DFT results

TiSiO4 in F-43m, cubic
functional: RPBE
computed band gap: 3.94 eV

WMoTe4, sheet
functional: LAK
computed band gap: 1.33 eV

1T-HfSe2
functional: HSE06
computed band gap: 1.03 eV
observed: band gap 1.31 eV (20 K, transmittance and thermoreflectance)

alpha-Ta2C in P-3m1, -1.5% biaxial strain in the (0001) plane, other dimensions held
functional: LDA
computed band gap: 0.00 eV
observed: unstrained Ta2C (P-3m1): band gap 0 eV (a metal, no gap)

SrCl2 in Pnnm, orthorhombic
functional: PBEsol
computed band gap: 5.26 eV
observed: SrCl2 (Fm-3m): band gap 7.5 eV (Cl K and L2)

HfSSe in P2/m, -1.5% biaxial strain in the (100) plane
functional: rev-vdW-DF2
computed band gap: 0.27 eV

rhombohedral Sb2Se3 in R-3m, rhombohedral
functional: HSE06
remark: doubtful: the step to a band edge, which was taken from another method's bands, may not hold here
computed band gap: 0.00 eV
observed: Sb2Se3 (Pnma): band gap 1.15 eV

CaTlBr3 in Pm-3m, cubic
functional: LDA
computed band gap: 3.01 eV

ordered Ge1.5Si1.5N4 in C2, monoclinic, -2% biaxial strain in the (100) plane
functional: PBEsol
computed band gap: 2.98 eV

MgZn3O4 in P-4m2, +1.5% uniaxial strain along [110]
functional: PBEsol
computed band gap: 1.12 eV
observed: MgZn3O4 (alloy, P63mc): band gap 3.83 eV (film, optical absorption)

ordered Mg0.75Zn0.25O in P-3m1, trigonal, P-3m1 order with 25% unlike pairs
functional: HSE06@PBE
computed band gap: 3.88 eV

Ba2SnTiO6 in Amm2, -0.5% biaxial strain in the (001) plane
functional: PBEsol
computed band gap: 2.29 eV

TaYO4 in Cmmm, orthorhombic
functional: r2SCAN
computed band gap: 3.13 eV
observed: TaYO4 (phase not stated): optical gap 5.0 eV (luminescence excitation spectrum)

AlCu2ScO4 in P312, trigonal
functional: PW91
computed band gap: 2.24 eV

SiC in P-6m2, hexagonal
functional: HSE06@PBE
computed band gap: 2.40 eV
observed: SiC (phase not stated): band gap 2.86 eV (indirect)

Ga2SeS, sheet
functional: r2SCAN
computed band gap: 2.64 eV